orthorhombic BaTc2As2 [No. 38] by r2SCAN+rVV10 => formation energy -0.67 eV per atom
rhombohedral HgMo6S8 [No. 148] by r2SCAN, from the optical spectrum => plasma energy of the free electrons 1.73 eV
monoclinic HBO2 [No. 4] by PBEsol => formation energy -1.94 eV per atom [expt.: HBO2 (III, orthorhombic, Pnma): formation enthalpy -790.86 kJ/mol (298 K, alternative value)]
monoclinic LiCaMgSiN3 [No. 12] by HSE06 => computed band gap 4.19 eV [expt.: LiCaMgSiN3 (C2/m): band gap 4.6 eV (powder, doped, UV/vis reflectance edge)]
cubic KN3 [No. 205] by r2SCAN+rVV10 => net magnetic moment 0.00 μB per atom
cubic Cs2TlAgCl6 [No. 225] by r2SCAN+rVV10 => net magnetic moment 0.00 μB per atom
cubic KCaRhH6 [No. 216] by at 0 K, r2SCAN => largest clamped Pockels coefficient r 7.77 pm/V, clamped n³r in the best direction 52.5 pm/V, largest clamped n³r over the permittivity along the field 5.30 pm/V
cubic perovskite SrCrO3 [No. 221] by r2SCAN+U => formation energy -2.62 eV per atom
chalcopyrite CuGaS2 [I-42d] by r2SCANh => formation energy -0.76 eV per atom
monoclinic Sn2SiS4 [No. 13] by HSE06 => computed band gap 1.58 eV [expt.: Sn2SiS4 (monoclinic, P21/c): band gap 2.0 eV]
CdGeO3 ilmenite, carriers: electrons by PBEsol, with HSE06's band energies => electron mobility from full matrix elements, along the best axis 340 cm²/(V s), electron mobility in the basal plane, where the crystal is tetragonal, trigonal or hexagonal 340 cm²/(V s), electron mobility along c, where the crystal is tetragonal, trigonal or hexagonal 260 cm²/(V s), weighted electron mobility, the mobility times the density-of-states mass to the power 3/2 37 cm²/(V s), momentum relaxation time of electrons 44 fs, size of the Seebeck coefficient with 10¹⁸ electrons per cm³, by that model 270 μV/K
monoclinic TlAlS2 [No. 15] by r2SCAN, of the electrons alone, at long wavelengths => birefringence 0.048, refractive index 2.387